{"formula": "monoclinic YbMgHf2S6", "sg": "#12", "xc": "r2SCAN", "E_f [eV atom⁻¹]": -1.9}
{"formula": "rhombohedral CsRb2Ag3Sb2", "sg": "#166", "xc": "HSE06", "computed energy band gap [eV]": 1.7}
{"formula": "monoclinic CsGa4O(OH)3F8", "sg": "#8", "xc": "r2SCAN", "elastic shear modulus [GPa]": 41, "modulus of elasticity [GPa]": 104}
{"formula": "MgIr3GeSb", "sg": "Pnma", "case": "no spin", "xc": "r2SCAN", "E_f [eV atom⁻¹]": -0.2}
{"formula": "LuScC", "sg": "F-43m", "xc": "r2SCAN", "elastic shear modulus [GPa]": 52, "modulus of elasticity [GPa]": 129}
{"formula": "V3Mn5Si16", "sg": "P21/m", "case": "dilute As solute", "xc": "r2SCAN", "dilute heat of solution of As [eV]": 0.95, "heat of solution of arsenic at its solubility limit [eV]": 1.20, "ΔV per As atom [Å³]": 4.5, "heat of solution at saturation minus that from the element [eV]": 0.25}
{"formula": "orthorhombic CaAgAsO4", "sg": "#63", "xc": "HSE06", "computed energy band gap [eV]": 3.2}
{"formula": "trigonal BaLa2Al2TiO9", "sg": "#158", "case": "metal: Al", "xc": "r2SCAN", "cathodic limit vs. Al [V]": 0.22, "Q_red (first step, Al uptake) [mAh/g]": 91, "Vox vs. Al [V]": 2.89, "theoretical Al capacity of the first oxidation plateau [mAh/g]": 243}
{"formula": "rhombohedral YZnAsO", "sg": "#166", "xc": "r2SCAN", "average volume per atom [Å³ per atom]": 17}
{"formula": "monoclinic Ca4Ni3O10", "sg": "#12", "xc": "r2SCAN", "net spin moment [μB per atom]": 0.0}
{"formula": "monoclinic PdSe2O5", "sg": "#15", "xc": "r²SCAN+rVV10", "computed lowest direct bandgap [eV]": 1.24}
{"formula": "rhombohedral Ti2MnCo3", "sg": "#166", "xc": "r2SCAN", "maximum magnetic moment on an individual atom [μB]": 2.80, "magnetic polarization J [T]": 0.71, "unsigned degree of spin polarisation at EF [%]": 14, "energy of the lowest non-ferromagnetic order relative to the ferromagnetic state [meV per magnetic atom]": 84}
{"formula": "trigonal CsPt5Ga8", "sg": "#164", "xc": "r2SCAN", "average volume per atom [Å³ per atom]": 20}
{"formula": "monoclinic LiRh4In5", "sg": "#12", "xc": "r²SCAN+rVV10", "E_f [eV atom⁻¹]": -0.5}
{"formula": "tetragonal Rb6Al3H4F11", "sg": "#111", "xc": "r2SCAN", "computed lowest direct bandgap [eV]": 5.41}
{"formula": "MgZn2Te3", "sg": "Cc", "xc": "HSEsol", "net spin moment [μB per atom]": 0.0}
{"formula": "hexagonal SnTa3O6", "sg": "#173", "xc": "r2SCAN", "calculated density [g/cm³]": 8.95, "energy above the convex hull of competing phases [meV atom⁻¹]": 282, "cohesive energy Ec [eV atom⁻¹]": 6.74, "Fermi-level density of states [per eV per atom]": 0.17}
{"formula": "Nb2WRe5N12", "sg": "P321", "xc": "r2SCAN", "maximum magnetic moment on an individual atom [μB]": 0.64, "magnetic polarization J [T]": 0.15, "unsigned degree of spin polarisation at EF [%]": 90, "energy of the lowest non-ferromagnetic order relative to the ferromagnetic state [meV per magnetic atom]": 12}
{"formula": "GaO(OH)", "sg": "P63mc", "xc": "r²SCAN+rVV10", "average volume per atom [Å³ per atom]": 9, "experiment": "GaO(OH) (Pnma): volume 8.22 Å³/atom (293 K, diffraction)"}
{"formula": "monoclinic Cu5ZnRuV6O23", "sg": "#4", "xc": "r²SCAN+U+rVV10", "net spin moment [μB per atom]": 0.0}
{"formula": "hexagonal Ra4CuAsS3", "sg": "#194", "xc": "r2SCAN", "calculated density [g/cm³]": 6.37, "energy above the convex hull of competing phases [meV atom⁻¹]": 17, "cohesive energy Ec [eV atom⁻¹]": 4.14}
{"formula": "Al7Ti7GeBO28", "sg": "P1", "case": "no spin", "xc": "HSE06", "E_f [eV atom⁻¹]": -3.0}
{"formula": "triclinic RuTe7S4O28", "sg": "#1", "xc": "r²SCAN+rVV10", "remark": "the magnetic order is undecided", "net spin moment [μB per atom]": 0.1}
{"formula": "hexagonal ZrPtGe(11-21) surface", "sg": "#189", "xc": "r2SCAN", "γ_surf [J/m²]": 1.5}
{"formula": "tetragonal BaPbS2(105) surface", "sg": "#141", "xc": "r²SCAN+rVV10", "γ_surf [J/m²]": 0.5}
{"formula": "hexagonal V14N15", "sg": "#187", "xc": "PBEsol", "average volume per atom [Å³ per atom]": 8}
{"formula": "triclinic MgRu30Zn4Si(001) surface", "sg": "#2", "case": "slab: large", "xc": "r2SCAN", "adsorption energy of OH calculated with the r²SCAN functional [eV]": -1.15}
{"formula": "orthorhombic ordered NiGe0.5Si0.5", "sg": "#26", "xc": "r2SCAN", "bulk modulus B [GPa]": 164}
{"formula": "orthorhombic Cu2MgGeSe4", "sg": "#31", "xc": "r²SCAN+rVV10", "computed energy band gap [eV]": 0.6}
{"formula": "monoclinic Na2Si6O13", "sg": "#15", "xc": "r²SCAN, with faces that a learned potential relaxed and DFT didn't", "formation energy of a 5 nm nanoparticle from MLIP-relaxed slabs (no DFT relaxation) [eV atom⁻¹]": -2.755}
{"formula": "hexagonal Mg2TiO3", "sg": "#187", "xc": "HSE06", "computed energy band gap [eV]": 1.9}
{"formula": "trigonal ZnTiN2", "sg": "#156", "xc": "the study of doping limits (r²SCAN+rVV10, against HSE06's band edges)", "p-type doping limit above the VBM [eV]": 0.83, "EC − EF at the n-type doping limit [eV]": 0.71, "doping limit (lesser of n-type and p-type) [eV]": 0.71}